How well do first-principles methods describe Ce2(CN2)NCl (Cmmm)?

Volume
- experiment: 17.88 Å³/atom (293 K, diffraction)
- calculated, r2SCAN meta-GGA: 17.51 Å³/atom